We ran r²SCAN+D3(BJ) on ZnAsS3 (space group C2/m) (on the lattice of ZnPS3) and found that its lowest optical phonon at the zone centre (negative if imaginary) is 58.31 cm⁻¹.

When α-PdTi is calculated with r2SCAN, the volume is 15.4 Å³/atom. As measured, PdTi (Pm-3m) has a volume of 16.08 Å³/atom (diffraction).

When hexagonal Mg<sub>3</sub>BN<sub>3</sub> (-3% biaxial strain in the (0001) plane) is calculated with HSE06, the lattice constant a is 3.424 Å, the lattice constant c is 16.26 Å, the density is 2.529 g/cm³, the mean distance to the nearest neighbour is 1.725 Å, the shortest distance from B to its first shell of neighbours is 1.334 Å and the longest distance from B to its first shell of neighbours is 1.334 Å. In experiments on Mg3BN3 (hexagonal, Mg3BN3(I), low-pressure phase, P63/mmc), the density is 2.4 g/cm³ (calculated from lattice parameters). In experiments on unstrained Mg3BN3 (P63/mmc), a = 3.545, c = 16.035 Å (diffraction).

We ran PBEsol on Zn<sub>2</sub>HgMg<sub>2</sub>Se<sub>5</sub> (space group I-4m2) (at 1 GPa) and found that its calculated smallest direct gap is 0.935 eV.

When SnIrCoMn (space group Pmmm) is calculated with r2SCAN (remark: doubtful: it relaxed to a cell whose proportions differ from the given one's by over 8%), the energy of formation is -0.18 eV/atom.

We ran LDA on alpha-O (space group C2/m) (at 4.5 GPa) and found that its volume is 11.6 Å³/atom.

When Y<sub>2</sub>S (space group P6<sub>3</sub>mc) is calculated with LDA, the density of states within about 0.2 eV of the Fermi level is 0.768 states/eV per atom.

When Ga<sub>5</sub>P<sub>3</sub>Se<sub>3</sub> (space group Pmm2) is calculated with HSEsol, the calculated band gap is 1.57 eV.

When PdZrMg<sub>2</sub> (space group P4/mmm) is calculated with PBEsol (remark: doubtful), the mean Fermi velocity is 3.279 10⁵ m/s.

When gamma-GaSe (space group R3m) (+4.5% shear strain between [11-20] and [1-100]) is calculated with r²SCAN+D3(BJ) (remark: without LO-TO splitting), the top optical phonon is 310 cm-1. When unstrained GaSe (γ, R3m) is measured, the highest zone-centre phonon is 307.4 cm⁻¹ (single crystal, 298 K, A1 mode, Raman scattering).

When HfCu<sub>2</sub>BaS<sub>4</sub> (space group I222) (on the lattice of BaCu2HfSe4) is calculated with r2SCAN, the static permittivity is 12.2.

We ran MACE-MPA-0 (machine-learned potential) on cubic spinel Zn<sub>2</sub>GeO<sub>4</sub> and found that its volume is 10.9 Å³/atom. In the lab, Zn2GeO4 (R-3) shows a volume of 13.41 Å³/atom (diffraction).

We ran PET-MAD-S 1.6 (machine-learned potential) on MgZn2Cd3Se3Te3 (space group Cm) and found that its shear modulus (Hill average) is 17.49 GPa, its Young's modulus (Hill average) is 46.24 GPa, its highest zone-centre vibration of the computed cell is 251.9 cm⁻¹, its energy of mixing from MgCdSeTe and ZnCdSeTe in the R3m structure is 1.773 meV/atom, its Poisson's ratio (Hill average) is 0.322 and its longitudinal speed of sound in a polycrystal is 3.566 km/s.

When Ga<sub>2</sub>IrCu (space group Fm-3m) is calculated with LDA (remark: without LO-TO splitting), the top optical phonon is 193 cm-1.

We ran LAK on ScFeO3 (space group Amm2) (remark: not the ground state; doubtful: it includes the strain energy of another functional's geometry) and found that its energy of formation is -2.81 eV/atom.

When IrCaKH<sub>6</sub> (space group F-43m) is calculated with LDA, the energy of formation is -0.66 eV/atom.